Simulation summary

Hf2ZrSiO8 (No. 35) by mBJ => directionally averaged hole effective mass (harmonic mean) 2.634 m_e
SnO (tin monoxide) (No. 31), [100], [001] shear strain component = +4.5% by mTASK => calculated electronic band gap 2.4 eV [measured: unstrained SnO (P4/nmm): band gap = 0.7 eV]
MnAuF6 (No. 148) by TM => magnetization M 0.2 Bohr magnetons per atom
La2Mn2O5 (No. 55), [001], [010] shear strain component = +3% by HSE06 => magnetization M 0.9 Bohr magnetons per atom
TlRhCrO6 (No. 149) by PBEsol+U (remark: doubtful) => density of states N(E) averaged over approximately E_F ± 0.2 eV 0.438 states/eV per atom, maximum site-projected spin moment 2.033 μ_B
Mg5In (No. 38) by PET-OMAD-S (machine-learned potential) => G_Hill 17.31 GPa, isotropic Young's modulus in the Voigt–Reuss–Hill (VRH) scheme 45.07 GPa, Poisson's ratio (Voigt–Reuss–Hill average) 0.301, polycrystalline longitudinal elastic wave velocity v_l 4.561 km/s, v_t (polycrystal) 2.432 km/s, Debye temperature from elastic wave velocities 287.2 K
ZnAl4As4S (No. 160) by SG4 (remark: without LO-TO splitting) => top zone-centre optical mode 444 1/cm
Ba3BiAs4 (No. 71), +0.75% [001] uniaxial strain by PBEsol => calculated electronic band gap 0.0 eV
NaMgAsO4 (No. 82) by HSEsol => mean atomic volume 15 Å^3/atom
LaIrSbO6 (No. 162) by MACE-MPA-0 (machine-learned potential) => G_Hill 42.86 GPa, isotropic Young's modulus in the Voigt–Reuss–Hill (VRH) scheme 114.7 GPa, largest normal-mode wavenumber at the simulation cell's Brillouin-zone center 613.0 1/cm, energy per atom referenced to the P312 atomic arrangement 23.01 meV/atom, Poisson's ratio (Voigt–Reuss–Hill average) 0.338, polycrystalline longitudinal elastic wave velocity v_l 4.980 km/s
HfW2O8 (hafnium tungstate) (No. 164) by LMBJ => calculated direct gap E_g,dir 4.990 eV
NbMoAl6 (P4/mmm), -3% uniaxial strain along [001] by r2SCAN => mean atomic volume 15 Å^3/atom
AgHF2 (P63/mmc) by PBEsol => single-crystal elastic constant C33 66.90 GPa, single-crystal elastic constant C44 3.58 GPa, Poisson's ratio (Voigt–Reuss–Hill average) 0.461, polycrystalline longitudinal elastic wave velocity v_l 3.388 km/s
CaTiF6 (calcium hexafluorotitanate) (No. 225) by OFR2 => mean atomic volume 17 Å^3/atom [measured: CaTiF6 (R-3m): volume = 16.99 Å³/atom (diffraction)]
Ru2V2CN3 (No. 65), lattice fixed to that of Ti2V2CN3 by MVS => density of states N(E) averaged over approximately E_F ± 0.2 eV 0.801 states/eV per atom
tetrataenite (FeNi) by MACE-MPA-0 (machine-learned potential) => heat of formation -0.1 eV atom⁻¹